Simulation summary

Ca2NbN3 (P-1) by HSE → calculated band gap 2.00 eV
ScAuGe (F-43m) by r²SCAN → ρ 8.64 g/cm3, energy relative to the most stable decomposition products 12 meV atom⁻¹, cohesive energy 4.54 eV atom⁻¹
Cu2SbS4 (P-3m1) by PBEsol with the coupling to phonons → γ 9.38 mJ/(mol K²)
Na3GaAl2F12 (P1) by r²SCAN → ρ 2.86 g/cm3, energy relative to the most stable decomposition products 33 meV atom⁻¹, cohesive energy 4.69 eV atom⁻¹
KCu4P2 (R-3m) by r²SCAN → net spin moment 0.00 μB per atom
Sr2Mg(BO3)2 (R-3m) by r²SCAN → V/N 11.3 Å3/atom [experimental value: Sr2Mg(BO3)2 (C2/m): volume = 11.35 Å³/atom (113 K, diffraction)]
Lu7Y2Cu6 (I4/mmm) by r²SCAN → frequency of the highest optical mode at q = 0 neglecting LO–TO splitting 138 cm⁻¹, lowest optic-mode frequency ω_opt,min 23 cm⁻¹, frequency of Y vibrating in phase with its periodic images 91 cm⁻¹
NaIr2Si2 (I4/mmm) by r²SCAN → ΔHf -0.67 eV atom⁻¹
HgNiS2 (P21/c) by r2SCAN+rVV10 → calculated band gap 0.30 eV
berlinite (AlPO4) (P3121) by r²SCAN → ρ 2.61 g/cm3, energy relative to the most stable decomposition products -81 meV atom⁻¹, cohesive energy 5.92 eV atom⁻¹ [experimental value: density = 2.618 g/cm³ (berlinite (α-quartz type), 298 K, X-ray diffraction)]
KLaS2 (potassium lanthanum sulfide) (P63/mmc) by r2SCAN+rVV10 → ρ 3.49 g/cm3, energy relative to the most stable decomposition products 10 meV atom⁻¹, cohesive energy 5.02 eV atom⁻¹
PbCuAsO4 (P-1) by HSE → calculated lowest direct bandgap 3.41 eV